Simulation summary

Calculations on Ge2 Hf1 O6 Ti1 (space group Pmm2, no. 25) with DFT-PBE yield a lattice parameter a of 3.909 Å, a unit-cell edge length b of 7.739 Å, a c-axis length of 4.467 Å, a density of 5.745 g/cc and a mean nearest-neighbor separation of 1.962 Å.

Measurements on unstrained ZrSe2 (P-3m1) find a = 3.771, c = 6.129 Å. Measurements on unstrained ZrSe2 (hexagonal, P-3m1) find a density of 5.48 g/cm³. Calculations on ZrSe2 (space group P-3m1) (+2% uniaxial strain along [1-100]) with PBE+D3(BJ) yield a lattice parameter a of 3.786 Å, a c-axis length of 5.997 Å, a density of 5.624 g/cc, a mean nearest-neighbor separation of 2.683 Å, a shortest bond length from Se to its first coordination sphere of 2.683 Å and a maximum first-shell Se–neighbour separation r_max of 2.698 Å.

With DFT-r2SCAN, we obtain for Co8 Cu1 Nb1 Ti2 (space group Pmm2, no. 25) a lattice parameter a of 4.627 Å, a unit-cell edge length b of 4.632 Å, a c-axis length of 6.569 Å, a density of 8.534 g/cc, a mean nearest-neighbor separation of 2.419 Å and a shortest bond length from Co to its first coordination sphere of 2.290 Å.

Measurements on ErAl2 (Fd-3m) find a = 7.797 Å (MgCu2 type) and a density of 6.203 g/cm³ (X-ray density). Calculations on ErAl2 (space group Fd-3m) with DFT-PBE yield a lattice parameter a of 7.878 Å, a density of 6.011 g/cc and a mean nearest-neighbor separation of 2.946 Å.

With DFT-PBE, we obtain for O6 Pb2 Sn1 Ti1 (space group P4mm, no. 99) a lattice parameter a of 5.668 Å, a c-axis length of 4.307 Å, a density of 8.124 g/cc, a mean nearest-neighbor separation of 2.065 Å, a shortest bond length from Pb to its first coordination sphere of 2.554 Å and a maximum first-shell Pb–neighbour separation r_max of 2.891 Å.

With DFT-PBEsol, we obtain for Fe1 W1 (space group Cmmm, no. 65) ((001) plane strained biaxially by -1.2%) a lattice parameter a of 3.091 Å, a unit-cell edge length b of 4.138 Å, a c-axis length of 4.120 Å, a density of 15.10 g/cc, a mean nearest-neighbor separation of 2.576 Å and a shortest bond length from W to its first coordination sphere of 2.576 Å.

Calculations on Ba1 O6 Sr1 Zr2 (space group P4/mmm, no. 123) with DFT-r2SCAN yield a lattice parameter a of 5.910 Å, a c-axis length of 4.177 Å, a density of 5.729 g/cc, a mean nearest-neighbor separation of 2.261 Å, a shortest bond length from O to its first coordination sphere of 2.088 Å and a maximum first-shell O–neighbour separation r_max of 2.090 Å.

When ZnSiN2 (Pna21) is measured, a = 5.246, b = 6.28, c = 5.022 Å (powder XRD, on the paper's own axes). Calculations on orthorhombic ZnSiN2 (space group Pna2_1, no. 33) with DFT-PBEsol yield a lattice parameter a of 5.246 Å, a unit-cell edge length b of 6.243 Å, a c-axis length of 5.033 Å, a density of 4.895 g/cc, a mean nearest-neighbor separation of 1.818 Å and a shortest bond length from Zn to its first coordination sphere of 2.019 Å.

With DFT-PBEsol, we obtain for Al1 In1 Sb2 (space group I-42d, no. 122) ((001) plane strained biaxially by +3%) a lattice parameter a of 6.529 Å, a c-axis length of 12.25 Å, a density of 4.901 g/cc, a mean nearest-neighbor separation of 2.735 Å, a shortest bond length from Al to its first coordination sphere of 2.697 Å and a maximum first-shell Al–neighbour separation r_max of 2.697 Å.

Calculations on Ga2Al2P3As (space group Pm) (+1.2% uniaxial strain along [100]) with DFT-PBEsol yield a lattice parameter a of 6.825 Å, a unit-cell edge length b of 3.881 Å, a c-axis length of 12.88 Å, a density of 3.569 g/cc, a mean nearest-neighbor separation of 2.376 Å and a shortest bond length from Ga to its first coordination sphere of 2.358 Å.

With DFT-r2SCAN, we obtain for NbCo2Ni (space group P4/mmm) a lattice parameter a of 3.662 Å, a c-axis length of 3.541 Å, a density of 9.424 g/cc and a mean nearest-neighbor separation of 2.547 Å.

With DFT-PBE, we obtain for Bi1 Br6 Cu1 K2 (space group Fm-3m, no. 225) (at 2 GPa) a lattice parameter a of 10.81 Å, a density of 4.364 g/cc, a mean nearest-neighbor separation of 2.851 Å, a shortest bond length from Cu to its first coordination sphere of 2.576 Å, a maximum first-shell Cu–neighbour separation r_max of 2.576 Å and a volumetric change of -6.482 %.

With PBE+D3(BJ), we obtain for Bi3 Se1 Te2 (space group P3m1, no. 156) (-3% uniaxial strain parallel to [1-100]) a lattice parameter a of 4.262 Å, a c-axis length of 23.64 Å, a density of 8.424 g/cc, a mean nearest-neighbor separation of 3.029 Å, a shortest bond length from Se to its first coordination sphere of 2.895 Å and a maximum first-shell Se–neighbour separation r_max of 3.097 Å.

With DFT-PBE, we obtain for Co1 Mn1 O6 Sr2 (space group P4/mmm, no. 123) a lattice parameter a of 3.805 Å, a c-axis length of 7.820 Å, a density of 5.648 g/cc, a mean nearest-neighbor separation of 2.063 Å, a shortest bond length from Co to its first coordination sphere of 1.902 Å and a maximum first-shell Co–neighbour separation r_max of 1.991 Å.

With DFT-PBEsol, we obtain for Ni1 Pd1 Si2 (space group Pmn2_1, no. 31) a lattice parameter a of 3.398 Å, a unit-cell edge length b of 5.362 Å, a c-axis length of 5.821 Å, a density of 6.930 g/cc and a mean nearest-neighbor separation of 2.334 Å.

Calculations on Sb4 Se3 Te3 (space group P-1, no. 2) ((001) plane strained biaxially by +2%) with r2SCAN+D3(BJ) yield a lattice parameter a of 4.239 Å, a unit-cell edge length b of 7.267 Å, a c-axis length of 10.11 Å, a density of 6.034 g/cc, a mean nearest-neighbor separation of 2.889 Å and a shortest bond length from Se to its first coordination sphere of 2.778 Å.

Calculations on Dy1 Ge1 Ni2 Si1 (space group P4/nmm, no. 129) with DFT-PBE yield a lattice parameter a of 3.985 Å and a c-axis length of 9.680 Å.

With DFT-r2SCAN, we obtain for O8 Ti1 V3 (space group P2/m, no. 10) (at 5 GPa) a lattice parameter a of 4.523 Å, a unit-cell edge length b of 2.854 Å, a c-axis length of 9.082 Å, a density of 4.655 g/cc, a mean nearest-neighbor separation of 1.897 Å and a shortest bond length from O to its first coordination sphere of 1.867 Å.

In the lab, Pb1 S5 Sn4 (montesite) shows a density of 5.66 g/cm³ (natural, massive; species status uncertain). Calculations on Pb1 S5 Sn4 (space group I4/mmm, no. 139) with DFT-PBEsol yield a lattice parameter a of 4.084 Å, a c-axis length of 28.89 Å, a density of 5.805 g/cc and a mean nearest-neighbor separation of 2.843 Å.

Calculations on Cr1 La2 O7 Zn2 (space group P-42_1m, no. 113) with PBE+U yield a lattice parameter a of 8.038 Å and a c-axis length of 5.436 Å.

Calculations on Bi1 P1 Pb1 Sn1 (space group R3m, no. 160) (at 1 GPa) with DFT-PBE yield a lattice parameter a of 4.849 Å, a c-axis length of 19.82 Å, a density of 6.984 g/cc, a mean nearest-neighbor separation of 2.793 Å, a shortest bond length from Sn to its first coordination sphere of 2.810 Å and a maximum first-shell Sn–neighbour separation r_max of 3.018 Å.

With DFT-PBEsol, we obtain for O7 Sc1 Si2 Y1 (space group C2, no. 5) ((010) plane strained biaxially by +2%) a lattice parameter a of 6.814 Å, a unit-cell edge length b of 8.481 Å, a c-axis length of 4.775 Å, a density of 3.712 g/cc, a mean nearest-neighbor separation of 1.733 Å and a shortest bond length from Y to its first coordination sphere of 2.216 Å.

With DFT-PBEsol, we obtain for Al1 As4 Ga5 P2 (space group R3, no. 146) a lattice parameter a of 6.822 Å, a c-axis length of 19.48 Å, a density of 4.677 g/cc and a mean nearest-neighbor separation of 2.397 Å.

Calculations on Ga2PAs (space group P3m1) (at 3 GPa) with DFT-PBEsol yield a lattice parameter a of 3.861 Å, a c-axis length of 6.374 Å, a density of 4.951 g/cc, a mean nearest-neighbor separation of 2.353 Å, a shortest bond length from Ga to its first coordination sphere of 2.336 Å and a maximum first-shell Ga–neighbour separation r_max of 2.424 Å.

Calculations on O8 Si3 Sn1 (space group P3, no. 143) (at 1.5 GPa) with DFT-r2SCAN yield a lattice parameter a of 5.085 Å, a c-axis length of 8.989 Å, a density of 2.730 g/cc, a mean nearest-neighbor separation of 1.632 Å and a Sn-site bond length averaged over the 4 nearest neighbours of 1.922 Å.

Experimentally, KNiF3 (Pm-3m) has a = 4.012 Å (perovskite, cubic or pseudocubic cell) and a density of 3.978 g/cm³ (perovskite, 298 K, X-ray density, X-ray powder diffraction). With DFT-PBEsol, we obtain for cubic perovskite KNiF3 a lattice parameter a of 3.976 Å, a density of 4.089 g/cc and a mean nearest-neighbor separation of 2.153 Å.

In experiments on unstrained KAlSiO4 (P31c kalsilite), a = 5.153, c = 8.752 Å (single crystal, 100 K, single-crystal XRD). In experiments on unstrained KAlSiO4 (phase not stated), the density is 2.59 g/cm³. Calculations on kalsilite KAlSiO4 (space group P31c, no. 159) ((0001) plane strained biaxially by -1%) with DFT-PBEsol yield a lattice parameter a of 5.106 Å, a c-axis length of 8.832 Å, a density of 2.634 g/cc, a mean nearest-neighbor separation of 1.827 Å, a shortest bond length from Al to its first coordination sphere of 1.742 Å and a maximum first-shell Al–neighbour separation r_max of 1.749 Å.

Calculations on C1 Si1 Zr2 (space group Pmmn, no. 59) with DFT-r2SCAN yield a lattice parameter a of 3.328 Å, a unit-cell edge length b of 5.168 Å, a c-axis length of 7.571 Å, a density of 5.675 g/cc and a mean nearest-neighbor separation of 2.383 Å.

Calculations on NaAgS (space group Pnma) (at 8 GPa) with DFT-r2SCAN yield a lattice parameter a of 6.709 Å, a unit-cell edge length b of 3.936 Å, a c-axis length of 7.713 Å, a density of 5.313 g/cc and a mean nearest-neighbor separation of 2.581 Å.

Calculations on In2Ga3AlAs6 (space group Cm) (+2% uniaxial strain along [100]) with DFT-PBEsol yield a lattice parameter a of 13.90 Å, a unit-cell edge length b of 4.094 Å, a c-axis length of 11.59 Å, a density of 5.114 g/cc, a mean nearest-neighbor separation of 2.490 Å and a shortest bond length from As to its first coordination sphere of 2.437 Å.

As measured, Ca1 I2 (P-3m1) has a density of 3.956 g/cm³. Calculations on Ca1 I2 (space group Pnnm, no. 58) with DFT-PBEsol yield a lattice parameter a of 7.008 Å, a unit-cell edge length b of 7.483 Å, a c-axis length of 4.550 Å, a density of 4.090 g/cc, a mean nearest-neighbor separation of 3.088 Å and a shortest bond length from I to its first coordination sphere of 3.088 Å.

Calculations on Sc2Pd3Al3 (space group P-4m2) with DFT-PBEsol yield a lattice parameter a of 3.914 Å, a c-axis length of 8.422 Å, a density of 6.307 g/cc, a mean nearest-neighbor separation of 2.768 Å, a shortest bond length from Sc to its first coordination sphere of 2.768 Å and a maximum first-shell Sc–neighbour separation r_max of 2.910 Å.